Calculated properties

Calculations on CdSe (P3121) with PET-MAD-S 1.6 (machine-learned potential) yield a volume of 25.5 Å3/atom. In experiments on CdSe (P63mc), the volume is 28.05 Å³/atom (diffraction).
With MACE-MPA-0 (machine-learned potential), we obtain for AgScInAl (Pmmm) (-0.75% [010] uniaxial strain) an E_strain of 0.236 meV per atom and a uniaxial stress (tension positive) of -0.510 GPa.
With HSE06, we obtain for RbKPb2As2 (P3m1) a computed minimum direct energy gap of 0.826 eV and a hole effective mass (harmonic mean over directions) of 0.387 m0.
With revTPSS, we obtain for CoNi3Cu4 (P4mm) a DOS within ~0.2 eV of EF of 0.717 states/eV per atom, a spin polarization near EF of -51.72 % and a largest atomic spin magnetic moment of 1.744 μB.
With rVV10, we obtain for C4H4GaI3N2 (P-1) (-0.8% biaxial strain in the (001) plane) (remark: doubtful) a me* of 5.69 m0.
Calculations on RbNaZnS2 (C2/c) with mBEEF (remark: doubtful: it includes the strain energy of another functional's geometry) yield an E_f of -1.18 eV per atom.
Calculations on C2H4P4 (Cc) with rVV10 yield a volume of 16.2 Å3/atom.
Calculations on WTiSi2 (Pmn21) (-3.6% (010) biaxial strain, out-of-plane dimension fixed) with LDA yield a DOS within ~0.2 eV of EF of 0.566 states/eV per atom, an E_strain of 59.48 meV per atom and a mean in-plane stress σ∥ (positive = tensile) of -20.48 GPa.
Calculations on Hf3FeRh2 (P4/mmm) with MACE-MPA-0 (machine-learned potential) yield a Hill-averaged shear modulus GH of 46.59 GPa, a Young's modulus E in the Hill approximation of 127.3 GPa, an elastic stiffness c11 of 210.5 GPa, an elastic stiffness c12 of 120.9 GPa, an elastic stiffness c13 of 139.0 GPa and an elastic stiffness c33 of 203.1 GPa.
Calculations on NiCo5Ge3 (P63/mcm) with r2SCAN yield a DOS within ~0.4 eV of EF of 0.781 states/eV per atom, a spin polarization near EF of -13.40 % and a largest atomic spin magnetic moment of 1.335 μB.
Calculations on C22H18N4O6S2 (P21/c) (+1.5% axial strain along [100] at fixed cross-section) with LDA (remark: doubtful) yield a me* of 5.28 m0.
With rev-vdW-DF2, we obtain for B4N2PSb (Cm) ((100)-plane biaxial strain: -3%) (remark: doubtful) an E_strain of 24.77 meV per atom.
Calculations on Au5Sn (C2/m) with WC yield a DOS within ~0.2 eV of EF of 0.284 states/eV per atom.
Calculations on BeCaO2 (I-42d) (+1.5% (001) biaxial strain, out-of-plane dimension fixed) with HSE06 yield a computed minimum direct energy gap of 6.404 eV, a median energy of optical transitions of 11.69 eV, an E_strain of 5.163 meV per atom and a mean in-plane stress σ∥ (positive = tensile) of 5.723 GPa.
Calculations on Ca3SiO (Pnma) with r2SCAN yield an E_f of -1.64 eV per atom.
Calculations on Ti4MnSe8 (R-3m) with PET-OMat-S (machine-learned potential) yield a volume of 21.9 Å3/atom.
Calculations on BaBF5 (Pmn21) ((001)-plane biaxial strain: +1%) with r2SCAN yield a me* of 0.59 m0.
Calculations on Ga3AlTeSe3 (P3m1) with HSE06+D3 yield a lattice constant a of 3.838 Å, a c of 33.35 Å, a mass density of 4.690 g/cm^3, an average distance from each atom to its closest neighbor of 2.488 Å, a shortest Al nearest-neighbour distance of 2.468 Å and a longest Al–neighbour distance in the first coordination sphere of 2.603 Å.
With r²SCAN+D3(BJ), we obtain for C6H5FN2 (P-1) (at 4.5 GPa) (remark: doubtful) a hole effective mass (harmonic mean over directions) of 4.149 m0.
Calculations on Zr2SnS6 (P-3m1) ((0001)-plane biaxial strain: -2.4%) with r²SCAN+D3(BJ) yield a me* of 0.52 m0.
Calculations on FeCo3Pt2Ni2 (P-4m2) (at 4 GPa) with HSE06 yield a computed bandgap energy of 0.00 eV.
With LDA, we obtain for Sn2SeTe (Pmn21) (lattice fixed to that of Ge2SeTe) a DOS within ~0.2 eV of EF of 0.083 states/eV per atom.
Calculations on SrTe3 (P-421m) with r²SCANh yield a computed bandgap energy of 1.33 eV.
With r2SCAN, we obtain for ZrTi2VC4 (C2/m) (-3.6% (001) biaxial strain, out-of-plane dimension fixed) (remark: doubtful: the average over energy may be far from the value at the Fermi level itself, and can even change the other way) a DOS within ~0.2 eV of EF of 0.252 states/eV per atom.
Calculations on SrCoCuGe2 (I-4m2) with PBEsol+DMFT yield a maximum long-time d-shell magnetic moment in the paramagnetic phase of 0.622 μB, a highest instantaneous on-site magnetic moment of the d electrons of 1.502 μB and a quasiparticle mass enhancement 1/Z of 1.763.
With PBEsol+DMFT, we obtain for MnNiV2O7 (C2) (remark: not the ground state) a computed bandgap energy of 2.18 eV.
With r2SCAN, we obtain for MgIrNiIn (F-43m) a bulk elastic modulus of 152 GPa.
With HSE06, we obtain for Na4K2I5Cl (C2/m) (on the lattice of Na4Ag2I5Cl) a computed minimum direct energy gap of 4.727 eV and a hole effective mass (harmonic mean over directions) of 0.811 m0.
Calculations on InMnVF6 (P312) (-1.2% [11-20] uniaxial strain) with PBEsol+DMFT yield a computed bandgap energy of 0.00 eV.
Calculations on MgHf3N4 (I4/mmm) (+0.75% [001] uniaxial strain) with PET-MAD-S 1.6 (machine-learned potential) yield a volume of 11.3 Å3/atom.
With PBEsol, we obtain for Na4CuI5 (R-3m) (remark: doubtful) a me* of 0.25 m0.
With PBEsol, we obtain for NaScBi2O6 (R3) a Hill-averaged shear modulus GH of 46.63 GPa, a Young's modulus E in the Hill approximation of 121.6 GPa, an elastic stiffness c11 of 189.0 GPa, an elastic stiffness c12 of 93.59 GPa and an elastic stiffness c13 of 66.63 GPa.